Formula & Symmetry & Case & Theory & Remark & Result & observed \\
\hline
tetradymite-type Sb$_2$SeTe$_2$ & - & - & PBE+D4 & without LO-TO splitting & highest optical phonon frequency at Γ 181 cm^-1 & highest zone-centre phonon = 168 cm⁻¹ (rhombohedral tetradymite-type, 300 K, polarised micro-Raman) \\
orthorhombic Hf1 N1 Ti1 & Cmmm, no. 65 & - & r2SCAN & - & DOS within ~0.2 eV of E$_F$ 0.425 states/eV per atom & - \\
cubic Co1 Si2 & Fm$\bar{3}$m, no. 225 & on the lattice of RuSi2 & LDA & - & total magnetic moment per atom 0.00 Bohr magnetons per atom & - \\
monoclinic ordered Al$_{0.5}$Ga$_{0.5}$As & Cm, no. 8 & - & PBEsol & - & atomic volume 23.0 Å3/atom & - \\
trigonal Pt2 Se1 Te5 Ti1 & P3m1, no. 156 & - & PBE+D3(BJ) & - & mass per unit volume 8.775 g cm⁻³; average nearest-neighbor distance 2.679 Å; length of lattice vector a 3.948 Å; lattice constant c 16.19 Å; ⟨d⟩ from the Ti site to its 6 NNs 2.724 Å & - \\
tetragonal C5 Nb1 Si4 & I$\bar{4}$m2, no. 119 & - & PBE & - & mass per unit volume 3.910 g cm⁻³; average nearest-neighbor distance 1.924 Å; length of lattice vector a 3.138 Å; lattice constant c 22.89 Å; ⟨d⟩ from the Nb site to its 4 NNs 2.086 Å & - \\
LuH3O3 & P63 & - & PBEsol & without LO-TO splitting & highest optical phonon frequency at Γ 3605 cm^-1 & - \\
Pd & Fm-3m & - & SevenNet-l3i5 (machine-learned potential) & - & Debye temperature Θ$_D$ from the average sound velocity 289.9 K & Debye temperature = 274 K (low-temperature value) \\
cubic perovskite BaMoO$_3$ & - & at 6 GPa & r2SCAN & - & lowest ω$_{opt}$(Γ) (< 0 if imaginary) 154.3 cm^-1 & - \\
orthorhombic Al1 In2 P2 Sb1 & Imm2, no. 44 & -0.75% biaxial strain in the (100) plane & PBE & - & elastic strain energy 1.166 meV atom⁻¹; mean in-plane stress σ$_∥$ (positive = tensile) -0.882 GPa & - \\
corundum-type Ga$_2$O$_3$ & - & +1.2% uniaxial strain along [11-20] & PBEsol & - & length of lattice vector a 5.003 Å; lattice constant c 13.42 Å; mass per unit volume 6.368 g cm⁻³; average nearest-neighbor distance 1.931 Å; minimum first-shell coordination distance d$_{min}$ of O 1.930 Å; longest O–neighbour distance in the first coordination sphere 2.093 Å & unstrained Ga2O3 (corundum, R-3c): density = 6.44 g/cm³ (calculated from unit cell); unstrained Ga2O3 (α (corundum type), R-3c): a = 4.979, c = 13.429 Å (297 K, X-ray diffraction) \\
rhombohedral Te3 Y4 & R$\bar{3}$m, no. 166 & - & r2SCAN & - & calculated band gap E$_g$ 0.00 eV & - \\
orthorhombic Al1 W3 & Immm, no. 71 & +3.6% uniaxial strain along [001], other dimensions held & EAM (force field) & - & elastic strain energy 24.49 meV atom⁻¹; uniaxial stress (+ tensile, − compressive) 13.08 GPa & - \\
tetragonal Ca1 I1 P1 Sr1 & P4/mmm, no. 123 & - & WC & - & atomic volume 30.2 Å3/atom & - \\
Hf2Zr3O10 & I4/mmm & - & TPSS & - & calculated band gap E$_g$ 3.48 eV & - \\
LiSbBr4 & P2/m & at 1 GPa & PET-OMAD-S (machine-learned potential) & - & atomic volume 27.6 Å3/atom & - \\
beta-LiAg & Pm$\bar{3}$m, no. 221 & +2% uniaxial strain along [110], other dimensions held & PET-OMat-S (machine-learned potential) & without LO-TO splitting & highest optical phonon frequency at Γ 309 cm^-1 & - \\
orthorhombic Cd3 Pb2 S4 Se1 & Imm2, no. 44 & on the lattice of Pb2Zn3S4Se & PBEsol & - & electron effective mass m* 1.09 m_0 & - \\
orthorhombic C3 Hf1 Ta2 & Immm, no. 71 & -1.5% biaxial strain in the (001) plane & r2SCAN & - & atomic volume 11.2 Å3/atom & - \\
cubic ordered Mg$_{0.5}$Zn$_{0.5}$Se & Fd$\bar{3}$m, no. 227 & - & PET-OMat-S (machine-learned potential) & - & atomic volume 20.2 Å3/atom & - \\
Ag3Cu3Sn2 & Pm & +2% uniaxial strain along [001] & PBE & - & length of lattice vector a 5.036 Å; b 4.594 Å; lattice constant c 5.943 Å; mass per unit volume 9.082 g cm⁻³; average nearest-neighbor distance 2.795 Å; minimum first-shell coordination distance d$_{min}$ of Ag 2.743 Å & - \\
orthorhombic As2 B3 Ga1 N2 & Pmm2, no. 25 & at 4 GPa & LDA & - & calculated band gap E$_g$ 0.23 eV & - \\
cubic ordered Hf$_{0.75}$Ti$_{0.25}$O$_2$ & Pm$\bar{3}$m, no. 221 & - & r²SCAN+rVV10 & - & atomic volume 10.3 Å3/atom & - \\
geikielite (MgTiO$_3$) & R$\bar{3}$, no. 148 & at 5 GPa & PBEsol & - & length of lattice vector a 5.013 Å; lattice constant c 13.68 Å; mass per unit volume 4.021 g cm⁻³; average nearest-neighbor distance 1.890 Å; minimum first-shell coordination distance d$_{min}$ of Ti 1.857 Å; longest Ti–neighbour distance in the first coordination sphere 2.078 Å & MgTiO3 (geikielite, ilmenite type, R-3) at ambient pressure: a = 5.054, c = 13.898 Å (299 K, X-ray diffraction); MgTiO3 (rhombohedral, R-3) at ambient pressure: density = 3.84 g/cm³ \\
HfTi2GeO8 & Cm & - & vdW-DF2 & - & calculated lowest direct bandgap 2.377 eV & - \\
cubic ordered Al$_{0.75}$Ga$_{0.25}$As & P$\bar{4}$3m, no. 215 & -0.75% biaxial strain in the (111) plane & revPBE+D3(BJ) & - & atomic volume 22.0 Å3/atom & - \\
SnGe2Se3 & Cm & - & LDA & - & formation enthalpy -0.26 eV atom⁻¹ & - \\
tetragonal Ba1 K1 O6 Ti2 & P4/mmm, no. 123 & +1.6% biaxial strain in the (001) plane & LDA & - & strain along the (001) plane normal -1.050 % & - \\
HfVO4 & I-4m2 & - & r2SCAN & doubtful: it includes the strain energy of another functional's geometry & formation enthalpy -3.18 eV atom⁻¹ & - \\
CdMnSe2 & Pm & +2% biaxial strain in the (100) plane & PBEsol & doubtful & orientationally averaged effective hole mass (harmonic average) 0.368 m_0 & - \\
Cd1 Ni1 Te4 Ti1 & - & atomically thin sheet, +0.5% biaxial strain in its plane & PBE & - & calculated band gap E$_g$ 0.00 eV & - \\
cubic TaC & - & - & revPBE & - & atomic volume 11.3 Å3/atom & volume = 11.04 Å³/atom (diffraction) \\